ZrS3 [P21/m] was studied in r2SCAN+rVV10, where its formation energy equals -1.44 eV per atom. Experiment gives it a formation enthalpy of -619.8 kJ/mol (powder, assessed value from Chemical Thermodynamics of Zirconium).